Computed values

* Co$_{7}$RhNi$_{2}$ (space group P3m1): DFT (PBEsol) V/N 10.8 A^3/atom
* Ba$_{2}$HfSe$_{4}$ (space group P2$_{1}$/m): r2SCAN meta-GGA V/N 33.8 A^3/atom
* CsLaCdTe$_{3}$ (space group Cmcm), +0.75% uniaxial strain along [100]: PET-OMat-S (machine-learned potential) V/N 42.1 A^3/atom; vs lab value: unstrained CsLaCdTe3 (Cmcm): volume 39.28 Å³/atom (293 K, diffraction)
* Sn2GeSSe5 (space group P3m1): DFT-LDA V/N 22.9 A^3/atom